Simulation summary

Ag2In2SeS3 (C2, monoclinic) | r²SCAN | electron band mass: 0.11 m_e
2H-MoTe2 (P63/mmc), -1.5% biaxial strain in the (0001) plane | rev-vdW-DF2 | electron band mass: 0.44 m_e
Cd2Zn3S4Se (R3m), -1.2% biaxial strain in the (0001) plane | GGA-PBEsol | electron band mass: 0.12 m_e
Hf2GeO6 (P-3m1) | GGA-PBE | electron band mass: 0.74 m_e
HfZrSn2S8 (Pm), +2% biaxial strain in the (001) plane | PBE+D3(BJ) | electron band mass: 0.82 m_e
Ga4AlAs5 (I-4), -2.4% biaxial strain in the (001) plane | GGA-PBEsol | electron band mass: 0.05 m_e
Cu2InScO4 (P-3m1, trigonal) | GGA-PBE | electron band mass: 0.48 m_e
Cs2BaSnI6 (P4/m, tetragonal) | r²SCAN (remark: doubtful) | electron band mass: 0.26 m_e
SrCaPb2O6 (I-42m, tetragonal) | mBJ | electron band mass: 0.25 m_e
LiSbSe2 (P3m1, trigonal) | GGA-PBEsol (remark: doubtful) | electron band mass: 0.11 m_e
CsCu2Br3 (Cmcm, orthorhombic) | PBE+D3 | electron band mass: 0.33 m_e
SrAl2Se4 (Cccm, orthorhombic) | rSCAN (remark: doubtful) | electron band mass: 0.55 m_e
In2GaAlS6 (R3, rhombohedral) | GGA-PBEsol | electron band mass: 0.10 m_e
gamma-Mg2GeO4, (110) biaxial strain, ε = +1% | GGA-PBEsol | electron band mass: 0.31 m_e
KNaZn2F6 (Fm-3m, cubic), -1.5% uniaxial deformation along [001] | LAK | electron band mass: 0.47 m_e
ordered GeS0.5Se0.5 (P21/m, monoclinic) | LDA | electron band mass: 0.24 m_e
ordered MgS0.5Se0.5 (R-3m, rhombohedral), (11-20) biaxial strain, ε = +1.2% | PBEsol+D3(BJ) (remark: doubtful) | electron band mass: 0.30 m_e
HfZrS4 (P-3m1), -0.8% uniaxial strain along [1-100] | PBE+D3(BJ) (remark: doubtful) | electron band mass: 0.55 m_e
ordered Ga0.4Al0.6As (I-4m2, tetragonal), at 6 GPa | PBE+D3 (remark: doubtful) | electron band mass: 0.36 m_e
alpha-quartz GeO2 (P3221, trigonal) | GGA-PBEsol | electron band mass: 0.40 m_e
B5P3Sb2 (R3m, rhombohedral) | r²SCAN | electron band mass: 0.31 m_e
ordered Sn0.2Si0.8C (Cm, monoclinic) | GFN1-xTB (tight binding) | electron band mass: 0.43 m_e
cotunnite (PbCl2), (010) biaxial strain, ε = +3.6% | GGA-PBE | electron band mass: 0.94 m_e
CdGa2S4 (Fd-3m, cubic), -1.2% uniaxial deformation along [001] | mBJ | electron band mass: 0.49 m_e; vs experiment: unstrained CdGa2S4 (I-4): electron mass = 0.21 m_e (single crystal, along c, 10 K, analysis of measured exciton spectra)
YAl3O6 (R3), on the lattice of InAl3O6 | GGA-PBE | electron band mass: 0.46 m_e
Sr2TiSnO6 (I4/m), +0.75% uniaxial strain along [001] | GGA-PBEsol | electron band mass: 0.62 m_e
WMo3S5Se3 (Cm, monoclinic) | GFN1-xTB (tight binding) (remark: doubtful) | electron band mass: 0.97 m_e
Al2Ga6Te3Se3S2 (Pm, monoclinic), at 4.5 GPa | GLLB-SC | electron band mass: 0.50 m_e
In7AlP6As2 (Pm, monoclinic) | RPBE | electron band mass: 0.07 m_e
TaNbO5 (Pmm2, orthorhombic), (001) biaxial strain, ε_∥ = +2%, ε_⊥ = 0 | GGA-PBE | electron band mass: 0.57 m_e
cubic CaTiO3 (Pm-3m, cubic), at 3 GPa | GGA-PBEsol | electron band mass: 0.53 m_e
Cd3ZnS4 (Pm), +0.5% biaxial strain in the (001) plane | GGA-PBE | electron band mass: 0.13 m_e